Calculated properties

## hexagonal WSi$_2$, ε_[11$\bar{2}$0] = +0.8%, uniaxial
PET-MAD-S 1.6 (machine-learned potential) results
volume: 13.3 Å³/atom
measured: unstrained WSi2 (I4/mmm): volume 13.48 Å³/atom (diffraction)

## NbAu$_5$ (Cmmm), ε_[001] = -2.4%, uniaxial
r2SCAN+D3(BJ) results
volume: 17.3 Å³/atom

## K2Li4BiSb (Pmm2), -0.75% uniaxial strain along [001]
MACE-MPA-0 (machine-learned potential) results
volume: 28.6 Å³/atom

## CoNi$_5$ (P2/m)
r2SCAN results
volume: 10.6 Å³/atom

## chalcopyrite CuInS2 (I-42d), -3% biaxial strain in the (100) plane
r2SCAN results
volume: 20.8 Å³/atom
measured: unstrained CuInS2 (I-42d): volume 21.22 Å³/atom (diffraction)

## YIrSi$_3$ (I4mm)
OFR2 results
volume: 16.9 Å³/atom

## ScSi$_2$NbO$_8$ (I$\bar{4}$m2)
r2SCAN results
volume: 10.4 Å³/atom

## WCoP (P-62m)
PBEsol results
volume: 11.9 Å³/atom

## chalcopyrite CuAlS$_2$ (I$\bar{4}$2d), under 8 GPa pressure
PBEsol results
volume: 16.8 Å³/atom
measured: CuAlS2 (I-42d) at ambient pressure: volume 18.57 Å³/atom (diffraction)

## rutile-type ZrO$_2$
r2SCAN results
volume: 12.9 Å³/atom
measured: ZrO2 (P21/c): volume 11.70 Å³/atom (diffraction)

## Mg$_3$Y (Pm$\bar{3}$m)
rMS-RPBEl results
volume: 26.1 Å³/atom

## Mg$_2$Al$_2$Te$_4$Se (P$\bar{3}$m1), ε_[1$\bar{1}$00] = +1%, uniaxial
rVV10 results
volume: 29.5 Å³/atom

## Rb$_2$CaThS$_4$ (P2/m)
r2SCAN+rVV10 results
volume: 28.7 Å³/atom

## YSc$_2$In$_3$Te$_6$ (C2/m)
r2SCAN+rVV10 results
volume: 31.2 Å³/atom

## ordered Ge$_{0.5}$Si$_{3.5}$C (R3m)
HSE12s results
volume: 16.2 Å³/atom

## Sn2S3 (C2/m)
r2SCAN+rVV10 results
volume: 23.1 Å³/atom
measured: Sn2S3 (Pnma): volume 23.34 Å³/atom (diffraction)